Calculated properties

gamma-GaSe, (0001) biaxial strain, ε = +1% by PBE+D3(BJ) → calculated smallest direct gap 0.550 eV [expt.: unstrained GaSe (R3m): band gap 2.1 eV (Photoluminescence)]
Cu2ZnHfO4 [#164] by MACE-MPA-0 (machine-learned potential) → elastic constant C44 1.51 GPa
In3Ga2AsSb4 [#160], (0001) biaxial strain, ε = -0.8% by DFT (PBEsol) → density of states within about 0.2 eV of the Fermi level 0.071 states/eV per atom, energy relative to the unstrained cell 1.236 meV/atom, mean in-plane stress, positive in tension -0.766 GPa
Ti2CGa MAX phase [#194] by DFT (r2SCAN) → density 5.401 g/cm³, mean distance to the nearest neighbour 2.288 Å, lattice constant a 3.071 Å, lattice constant c 13.36 Å, mean distance from the Ga site to its 12 nearest neighbours 2.947 Å [expt.: a = 3.07, c = 13.52 Å (MAX phase)]
GaIn2P2As [#156] by HSE06@PBE → calculated smallest direct gap 1.231 eV
Ca2SSe [P-6m2] by DFT (PBE) → bulk modulus 41 GPa
MoSe2, ultrathin sheet by DFT (LDA) (remark: doubtful) → mean electron mass 0.55 electron masses
WMoS3Te [#156], (0001) biaxial strain, ε = +1.6% by MACE-MPA-0+D3(BJ) (machine-learned potential) → volume 19.6 Å³ per atom
TiSnSi2O8 [P3], at 4 GPa by DFT (r2SCAN) → mean electron mass 1.62 electron masses
RuTaNbO6 [#12] by DFT (LDA) (remark: doubtful) → density of states within about 0.4 eV of the Fermi level 0.404 states/eV per atom
Co2GaAl [P4/mmm] by AM05 → density of states within about 0.2 eV of the Fermi level 0.512 states/eV per atom, mean Fermi velocity 2.635 10⁵ m/s
TiNbAlC [#164], [0001] axis strained uniaxially by +3.6% by DFT (PBEsol) → density of states within about 0.2 eV of the Fermi level 0.306 states/eV per atom
ZrHfSiGe [Pmmm], on the lattice of ZrTiSiGe by TPSS → density of states within about 0.2 eV of the Fermi level 0.415 states/eV per atom, mean Fermi velocity 4.257 10⁵ m/s
MgCdTe2 [#123], [001] axis strained uniaxially by -1% by DFT (PBEsol) → density of states within about 0.2 eV of the Fermi level 0.243 states/eV per atom, mean Fermi velocity 4.233 10⁵ m/s, energy relative to the unstrained cell 0.650 meV/atom, uniaxial stress, positive in tension -0.904 GPa
TiVO3 [#161], constrained to the TiAlO3 lattice by DFT (LDA) → net moment 0.22 μB per atom
LaFe3Si2 [#191] by DFT (PBE) (remark: not the ground state; without LO-TO splitting) → top optical phonon 404 cm⁻¹